Q: What does SevenNet-l3i5 (machine-learned potential) give for Sr₃Y₂Ag₂O₅Se₂ (No. 139)?
A: The enthalpy of formation is -2.29 eV/atom.

Task: estimate the PBEsol result for Cu₅Si (No. 65) (remark: without LO-TO splitting).
Answer: ω_max(Γ) 282 cm^-1

Q: What does PET-OMAD-S (machine-learned potential) give for NaCaTeI (No. 160)?
A: The average volume per atom is 32.9 Å^3/atom.

Q: What does PET-OMAD-S (machine-learned potential) give for Ti₃Ru₂Au (No. 123)?
A: The enthalpy of formation is -0.58 eV/atom.

Task: estimate the r2SCAN+D3(BJ) result for MgZnS₂ (No. 122) (at 1 GPa).
Answer: calculated energy gap 3.46 eV

Q: What does LDA give for La₃Bi₆Sb₂As (No. 12)?
A: The average volume per atom is 28.4 Å^3/atom.

Task: estimate the r2SCAN result for MgHgZn₂Te₄ (No. 121).
Answer: CBM effective mass 0.12 m₀

Task: estimate the optB86b-vdW result for Ti3Pd2Zn (P4mm).
Answer: calculated energy gap 0.00 eV

Task: estimate the r2SCAN result for ScAuO₂ (No. 166).
Answer: average volume per atom 13.9 Å^3/atom

Q: What does PBEsol+DMFT give for Fe₅Rh (No. 12)?
A: The max. long-lived d moment (PM state) is 2.274 Bohr magnetons and the max. instantaneous d moment is 2.615 Bohr magnetons.

Task: estimate the PET-OMAD-S (machine-learned potential) result for Cd2MgS2Se (Imm2).
Answer: average volume per atom 25.1 Å^3/atom

Q: What does PBEsol give for InGaAsBi (No. 156) (remark: without LO-TO splitting)?
A: The ω_max(Γ) is 233 cm^-1.

Task: estimate the r2SCAN result for MoPAs (No. 36) (-1.5% biaxial strain in the (001) plane).
Answer: largest P–ligand distance in the first coordination shell 2.486 Å and out-of-plane strain ε_⊥ for the (001) orientation 1.074 %

Q: What does r2SCAN+SOC give for IrPt₃ (No. 123) (remark: doubtful)?
A: The average electron speed at the Fermi level is 3.092 10⁵ m/s.

Task: estimate the r2SCAN result for ScBr3 (Pm-3m).
Answer: average volume per atom 36.7 Å^3/atom

Q: What does HSE06 give for LiLa₂CuO₂S₂ (No. 115)?
A: The calculated min. direct gap is 3.364 eV.

Q: What does HSE06+D3(BJ) give for Bi₂S₃ (No. 14)?
A: The calculated energy gap is 1.22 eV.
As measured, Bi2S3 (orthorhombic, Pnma) has a band gap of 1.3 eV.

Task: estimate the PBEsol+DMFT result for CaLaNb2O6 (R32).
Answer: max. long-lived d moment (PM state) 0.382 Bohr magnetons, max. instantaneous d moment 1.570 Bohr magnetons and quasiparticle mass enhancement 1.359

Task: estimate the PET-OMat-S (machine-learned potential) result for Mg₂PdGa₃ (No. 25).
Answer: bulk elastic modulus 65 GPa

Task: estimate the r2SCAN result for GeSi₄C₅ (No. 82) (remark: without LO-TO splitting).
Answer: ω_max(Γ) 858 cm^-1

Q: What does PBEsol give for MgZn₂O₃ (No. 115)?
A: The enthalpy of formation is -1.85 eV/atom.

Task: estimate the PBEsol result for Al2In2PAsSb2 (Fmm2).
Answer: polycrystalline longitudinal sound velocity 4.474 km/s, aggregate shear-wave velocity V_S 2.447 km/s and Debye temperature from elastic constants 268.6 K

Q: What does r2SCAN give for Pb₂GeSi₂ (No. 166)?
A: The electronic density of states near the Fermi level (within about 0.2 eV) is 0.281 states/eV per atom.

Q: What does TASK give for Na₇BiO₆ (No. 146)?
A: The calculated min. direct gap is 2.728 eV.

Task: estimate the r2SCAN+D3(BJ) result for S (P3221).
Answer: average volume per atom 24.0 Å^3/atom
As measured, S (Fddd) has a volume of 25.32 Å³/atom (diffraction).

Task: estimate the HSE06 result for Ti₆Nb₄CoPd (No. 139) (+1.5% biaxial strain in the (110) plane, other dimensions held).
Answer: calculated energy gap 0.00 eV

Task: estimate the MACE-MPA-0+D3(BJ) (machine-learned potential) result for SrLaNO (No. 160).
Answer: average volume per atom 17.8 Å^3/atom

Q: What does SCAN0 give for SrGa₄O₇ (No. 15) (+1.5% uniaxial strain along [010], other dimensions held)?
A: The calculated energy gap is 5.26 eV.

Q: What does PBEsol give for Hf₂PdPt₃ (No. 99) (remark: without LO-TO splitting)?
A: The ω_max(Γ) is 176 cm^-1.

Task: estimate the rVV10 result for Hf₃S₄Te₂ (No. 156).
Answer: lowest optical phonon frequency at Γ (imaginary shown as negative) 17.28 cm^-1

Task: estimate the PET-OMAD-S (machine-learned potential) result for Te (No. 148).
Answer: G_H 11.80 GPa, polycrystalline Young's modulus (Hill) 30.31 GPa, relative energy vs. the P3121 polymorph 18.82 meV atom⁻¹, Voigt-Reuss-Hill Poisson ratio ν_VRH 0.284, polycrystalline longitudinal sound velocity 2.465 km/s and aggregate shear-wave velocity V_S 1.354 km/s
In experiments on Te (A8, P3121), the shear modulus is 16.7 GPa. In experiments on Te (P3121), the Young's modulus is 41 GPa and the longitudinal speed of sound is 2610 m/s. In experiments on Te (P3221), the transverse speed of sound is 1.41 km/s (polycrystal, 98% dense, ultrasonic pulse-echo). In experiments on Te (hexagonal, P3121), the Poisson's ratio is 0.33.

Q: What does BEEF-vdW give for Li₆SbAs (No. 187) (1 + 1 superlattice)?
A: The average volume per atom is 17.8 Å^3/atom.